Calculated properties

At the MS2 level, Cd$_{2}$SeTe (11$\bar{2}$0) (space group P3m1) (film 6.8 angstroms in thickness) (remark: doubtful: it includes the strain energy of another functional's geometry) shows a surface energy of 0.26 J/m2.

At the DFT-PBEsol level, neutral hydrogen at an interstitial site in Fe$_{2}$Se$_{3}$O$_{9}$ (space group P6$_{3}$/m) (28-atom simulation cell, with respect to the elemental phases) (remark: not the ground state; doubtful: the run may have ended in a false, metastable or unconverged electronic or spin state) shows a formation energy of 0.38 eV.

At the DFT-PBE level, a sheet of WSeTe (space group P63mc) (1 layer) (remark: doubtful) shows an electron affinity of 3.97 eV.

At the DFT-PBE level, zinc-blende HgTe (110) (film 11.7 angstroms in thickness) shows a mean distance to the nearest neighbour of 2.829 Å, a distance between the film's outermost nuclei of 9.807 Å and a shortest distance between two atoms of 2.806 Å.

According to DFT-PBE, a neutral aluminum-site vacancy in AlTa (space group R$\bar{3}$m) (supercell size: 32 atoms) has a density of states within about 0.4 eV of the Fermi level of 0.775 states/eV per atom.

According to DFT-PBE, the (100) face of cohenite (Fe$_{3}$C) (film 5.0 angstroms in thickness) has a magnetic moment of 1.74 μB/atom.

According to DFT-PBEsol, a substitutional platinum impurity at the titanium site in TiSrLiH$_{6}$ (space group F$\bar{4}$3m) (1/4 substitution) has a net spin moment of the cell of 4 μB and a largest spin moment on one atom of 0.957 μB.

At the DFT-PBE level, a sheet of WMoS4 shows a mean distance to the nearest neighbour of 2.414 Å, a height between the outermost atoms of 3.135 Å, a lattice constant a of 3.185 Å, a lattice constant b of 5.517 Å and a mean distance from S to its 3 nearest neighbours of 2.416 Å.

According to DFT-PBEsol, a neutral nickel-site vacancy in NiO (space group Fm$\bar{3}$m) (supercell size: 32 atoms) (remark: doubtful) has a net spin moment of the cell of 11.98 μB and a largest spin moment on one atom of 0.812 μB.

At the DFT-r2SCAN level, a substitutional bromine impurity at the sulfur site (5-fold site) in a sheet of Sb$_{4}$S$_{3}$Te$_{3}$ (1/6 substitution) (remark: doubtful) shows a work function of 4.17 eV.

At the DFT-PBE level, CuLi$_{2}$O$_{2}$ (010) (space group Immm) (film 3.7 angstroms in thickness) shows a work function of 2.65 eV.

According to DFT-r2SCAN, diamond cubic Si (111) (15.7 Å thick hydrogen-passivated film) has a surface energy relative to the bulk and H2 molecules of 0.124 J/m².

According to SevenNet-l3i5 (machine-learned potential), the neutral titanium self-interstitial in Ti$_{4}$Bi$_{2}$O$_{11}$ (space group C2/m) (34-atom simulation cell, with respect to the elemental phases) has a formation energy of -0.35 eV.

At the SevenNet-0 (machine-learned potential) level, Al$_{2}$Sc$_{2}$BiLa$_{3}$O$_{12}$ (space group P$\bar{4}$) shows a highest zone-centre vibration of the computed cell of 710.1 cm⁻¹.

According to DFT-PBEsol, TiZrSi$_{4}$ (110) (space group F222) (film 6.4 angstroms in thickness) has a surface energy of 2.25 J/m2.

According to PET-MAD-S 1.6 (machine-learned potential), wolframite-type WMgO$_{4}$ has a volume of 10.9 Å³/atom. In experiments on it, the volume is 10.98 Å³/atom (diffraction).

At the DFT (LDA) level, Ga$_{3}$AlP$_{2}$As$_{2}$ (space group Pm) shows an energy of mixing from Al2PAs and Ga2PAs in the Pmn21 structure of -0.627 meV/atom.

According to DFT-PBEsol, NiSi (010) (space group Pmmn) (film 14.6 angstroms in thickness) has a density of states within about 0.2 eV of the Fermi level of 0.322 states/eV per atom.

At the RPBE+D3 level, InGaAsBi (space group Pmm2) (biaxially strained by +2.4% in the (100) plane (tetragonal {100})) shows a density of states within about 0.4 eV of the Fermi level of 0.183 states/eV per atom.

According to DFT (LDA), Al4As3PO16 (space group I-4) (remark: doubtful: it includes the strain energy of another functional's geometry) has a formation energy of -2.27 eV/atom.

At the SevenNet-0 (machine-learned potential) level, SrMgHf2O6 (space group I-42m) shows a highest zone-centre vibration of the computed cell of 824.0 cm⁻¹.

According to HSE06@PBE, ZnLiPS$_{4}$ (100) (space group I$\bar{4}$) (film 5.7 angstroms in thickness) has an electron affinity of 3.20 eV.

According to PBE+rVV10L, neutral hydrogen at an interstitial site in AlInN$_{2}$ (space group Cm) (biaxially strained by +1% in the (10$\bar{1}$0) plane (ordered-cell indices), supercell of 32 atoms) has a calculated widest gap near the Fermi level of 0.853 eV and a calculated gap between filled and empty levels of 0.000 eV. In experiments on Al0.5In0.5N (alloy, wurtzite, P63mc), the optical gap is 2.56 eV (film, sputtered on sapphire, degenerate n-type 10^20-10^21 cm-3, Burstein-Moss shifted).

At the DFT-PBE level, a (001)-oriented film of ScS (thickness ≈ 8 Å, Y substituted for the outermost Sc) shows a work function of 2.72 eV.